Q: What does DFT-PBEsol give for zinc telluride (ZnTe) (space group F-43m) (remark: without LO-TO splitting)?
A: The maximum zone-center phonon frequency (no LO-TO splitting) is 183 cm^-1.
When ZnTe (F-43m) is measured, the highest zone-centre phonon is 177 cm⁻¹ (zinc blende, single crystal, 300 K, off-resonance Raman).

Q: What does DFT-PBE give for HgZn2SSe2 (space group I-4m2) (remark: without LO-TO splitting)?
A: The maximum zone-center phonon frequency (no LO-TO splitting) is 266 cm^-1.